A neutral vacancy on the Mg sublattice in chalcopyrite MgSnP2 (32 atoms per supercell) was studied in mBJ, where its total magnetization of the cell equals 2 Bohr magnetons and its maximum local spin moment equals 0.235 Bohr magnetons.
Within SCAN, the yttrium oxychloride(101) surface (space group No. 129) (film thickness 6.6 Å) is found to have a calculated band gap Eg of 5.04 eV.
N on the O site in cupric oxide (space group No. 131) (1 out of 16) was studied in DFT-PBEsol, where its lattice parameter along the a axis equals 2.895 angstrom, its c-axis length equals 5.093 angstrom, its mean dopant-site bond length (CN = 4) equals 1.889 angstrom and its change in cell volume per atom equals -0.340 %.
CsCl-type HfRu was studied in DFT-PBE, where its atomic volume equals 17.0 Å^3/atom. In the lab, HfRu (Pm-3m) shows a volume of 16.77 Å³/atom (diffraction).
A neutral Ga vacancy (next to 1 Ga and 3 Se) in InGaSeTe (space group P3m1) (32-atom cell, from the pure elements) was studied in PBE+D4 (remark: doubtful: it includes the strain energy of another functional's geometry), where its formation energy E_f equals 2.05 eV.
A neutral vacancy on the Ti sublattice (site 1 of 2) in HfTi3N4 (space group No. 166) (32-atom supercell, referenced to the pure elements) was studied in DFT-r2SCAN, where its formation energy E_f equals 3.42 eV.
Li2MgAg4Cd (space group No. 166) was studied in DFT-PBEsol, where its electronic DOS in a window of about ±0.4 eV centered on the Fermi energy equals 0.320 states/eV per atom.
Within r2SCAN+rVV10, a 2D sheet of boron nitride (space group No. 187) (3L) is found to have an EA of 1.02 eV. Experimentally, BN (cubic, F-43m) has an electron affinity of -0.3 eV.
Mg2Zn3O5 (space group R3m) was studied in DFT-PBEsol, where its calculated max. energy gap near EF equals 1.276 eV and its calculated electronic gap between occupied and empty levels equals 1.276 eV. When Zn0.6Mg0.4O (alloy, wurtzite, P63mc) is measured, the optical gap is 4.35 eV (film, 298 K, approximate, excitonic absorption edge, barrier layers, optical transmittance).
Within DFT-PBEsol, the ScAl2P3(11-20) surface (space group No. 187) (film thickness 7.2 Å) is found to have a work function φ of 4.85 eV.
A 2D sheet of BiSbTe3 (space group No. 160) (1 monolayer) was studied in MACE-MPA-0+D3(BJ) (machine-learned potential), where its cleavage energy equals 0.51 J/m2.
A neutral Sb-on-Ge antisite defect in GST124 (space group No. 160) (28-atom supercell, referenced to the pure elements) was studied in r2SCAN+rVV10, where its formation energy E_f equals 0.35 eV.
the Mg2ZnO3(010) surface (space group No. 12) (film thickness 4.5 Å) was studied in rigid-ion Morse (force field), where its E_surf equals 2.03 J/m2.
the cubic SbNa3(110) surface (film thickness 8.0 Å) was studied in DFT-r2SCAN, where its EA equals 3.25 eV. When SbNa3 (hexagonal, P63/mmc) is measured, the electron affinity is 2.5 eV (n-type photocathode).
A 2D sheet of Bi2BrCl2I3 was studied in DFT-PBE, where its mean distance to the closest neighbouring atom equals 2.895 angstrom, its separation of the outermost nuclei along the surface normal equals 3.861 angstrom, its lattice parameter along the a axis equals 7.453 angstrom, its unit-cell parameter b equals 7.508 angstrom, its average distance from Br to its 2 nearest neighbors equals 2.916 angstrom and its average distance from Cl to its 2 nearest neighbors equals 2.777 angstrom.
A neutral vacancy on the Si sublattice (site 2 of 2) in CdZnSi2O6 (space group No. 146) (40 atoms per supercell) was studied in DFT-r2SCAN, where its total magnetization of the cell equals 4 Bohr magnetons and its maximum local spin moment equals 0.460 Bohr magnetons.
Within DFT-PBEsol, a neutral vacancy on the Nb sublattice in TaNbAsP (space group No. 44) (36 atoms per supercell) is found to have an electronic DOS in a window of about ±0.4 eV centered on the Fermi energy of 0.394 states/eV per atom.
the GeSiN2O(100) surface (space group No. 4) (film thickness 19.2 Å) was studied in DFT-PBEsol, where its VBM depth below vacuum equals 6.82 eV.
Within rev-vdW-DF2, a neutral S-on-W antisite defect in WMoS4 (space group No. 164) (48-atom supercell, referenced to the pure elements) (remark: doubtful: it includes the strain energy of another functional's geometry) is found to have a formation energy E_f of 5.93 eV.
Within DFT-PBEsol, Sc2TaNbO8 (space group No. 3) is found to have a ΔE_mix vs. P2/c ScNbO4 and P2/c ScTaO4 of 0.024 meV per atom.
Within SevenNet-0 (machine-learned potential), the (010) surface of M'-YTaO4 (space group P2/c) (5.4 Å film) is found to have an E_surf of 0.57 J/m2.
Within DFT-r2SCAN, the half-Heusler YAuSn(110) surface (film thickness 4.7 Å) is found to have a VBM depth below vacuum of 3.88 eV.
Cd on the Zn site in cubic zinc sulphide (1 out of 16) was studied in HSE06@PBE, where its calculated max. energy gap near EF equals 3.184 eV and its calculated electronic gap between occupied and empty levels equals 3.184 eV. As measured, undoped ZnS (cubic, F-43m) has a band gap of 3.68 eV (298 K).
A 2D sheet of AsSbBrCl2I3 was studied in DFT-r2SCAN, where its mixing enthalpy ΔH_mix with respect to AsSbCl3I3 and AsSbBr3I3 in the same 2D structure equals 0.961 meV per atom.